| compound | space group | case | functional | remark | result | experiment |
|---|---|---|---|---|---|---|
| hexagonal Bi2Si3O9 | P6_3/m | - | HSE06+D3 | - | calculated smallest direct gap 5.166 eV | - |
| trigonal ZrSnS2Se2 | P-3m1 | - | r2SCAN+D3(BJ) | - | calculated smallest direct gap 1.514 eV | - |
| hexagonal SrHOBr | P6_3mc | cell parameters taken from SrHOCl | HSE06 | - | calculated smallest direct gap 6.158 eV; hole mass (harmonic mean over directions) 1.364 m_e | - |
| monoclinic PbHg2SeTe2 | Cm | - | HSE06 | - | calculated smallest direct gap 1.271 eV | - |
| monoclinic Bi3SbO2S4 | Cm | - | sX-LDA | - | calculated smallest direct gap 1.813 eV | - |
| rhombohedral Mg2GaAl3O8 | R3m | +2.4% (10-10) biaxial strain | evGW0@r2SCAN | - | calculated smallest direct gap 6.291 eV | - |
| trigonal Se | P3121 | - | SCAN+rVV10 | doubtful: it relaxed to a cell whose proportions differ from the given one's by over 8% | calculated smallest direct gap 1.249 eV | smallest direct gap 1.95 eV (at an unstated temperature) |
| SO2 | Aea2 | at 1 GPa | TM | - | calculated smallest direct gap 3.532 eV | - |
| monoclinic SeOI2 | P2_1/c | at a pressure of 1 GPa | HSE06+D3(BJ) | - | calculated smallest direct gap 1.887 eV; hole mass (harmonic mean over directions) 1.006 m_e | - |
| trigonal AlPSiS | P3m1 | - | DD-RSH-CAM | - | calculated smallest direct gap 3.029 eV | - |
| monoclinic CdIn4Se7 | C2/c | - | GW (G₀W₀@r2SCAN) | - | calculated smallest direct gap 1.026 eV | - |
| Rb2AgP | Cmcm | - | HSE06 | - | calculated smallest direct gap 1.837 eV | - |
| cubic LiTiPtGa | F-43m | - | LDA | - | calculated smallest direct gap 1.503 eV | - |
| cubic K4Ta3NbO12 | Im-3m | -1% (111) biaxial strain | r²SCAN | - | calculated smallest direct gap 2.433 eV | - |
| thortveitite (Sc2Si2O7) | C2/m | at 5 GPa | r2SCANh | - | calculated smallest direct gap 6.319 eV | - |
| orthorhombic CS2 | Cmce | at a pressure of 1 GPa | GW (G₀W₀@r2SCAN) | - | calculated smallest direct gap 5.418 eV | - |
| Ca2Sr2SiGe | P-4m2 | - | HSE06 | - | calculated smallest direct gap 0.869 eV | - |
| trigonal CsKSF6 | P312 | - | HSE06 | - | calculated smallest direct gap 5.371 eV; median energy of the optical transitions 10.81 eV | - |
| orthorhombic MgHg2Zn2Se5 | C222_1 | - | revPBE0 | - | calculated smallest direct gap 1.819 eV | - |
| S | Pnnm | +1.6% biaxial strain in the (010) plane | HSE06+D3(BJ) | - | calculated smallest direct gap 3.392 eV | - |
| monoclinic ZrSe3 | P2_1/m | +3% (001) biaxial strain | GFN1-xTB (tight binding) | - | calculated smallest direct gap 0.641 eV | - |
| NaAgF2 | Pmma | - | HSE06 | - | calculated smallest direct gap 2.612 eV | - |
| Li2BaGeSTeSe2 | Cm | - | PBEsol | - | calculated smallest direct gap 0.898 eV | - |
| trigonal BaMgAg2P2O8 | P-3 | - | r²SCAN | - | calculated smallest direct gap 3.696 eV | - |
| trigonal MgHg7S5Se3 | P3m1 | - | HSE06 | - | calculated smallest direct gap 0.234 eV | - |
| tetragonal Cs2MgH4 | I4/mmm | - | r2SCAN0 | - | calculated smallest direct gap 5.252 eV | - |
| trigonal KRuAlH6 | P312 | - | HSEsol | - | calculated smallest direct gap 3.343 eV | - |
| cubic MgZn3Po4 | P-43m | - | revM11 | - | calculated smallest direct gap 4.208 eV | - |
| monoclinic MgPbSn2Se4 | P2/m | - | r2SCAN0 | - | calculated smallest direct gap 0.290 eV | - |
| monoclinic Hg8Te3Se5 | Cm | - | HSE06 | - | calculated smallest direct gap 0.431 eV; hole mass (harmonic mean over directions) 0.229 m_e | - |
| tetragonal Cs2BaSrTe2F2 | P4mm | at a pressure of 1.5 GPa | evGW0@PBEsol | - | calculated smallest direct gap 2.543 eV | - |
| rhombohedral La2PbTiO6 | R3 | - | TASK | - | calculated smallest direct gap 3.600 eV | - |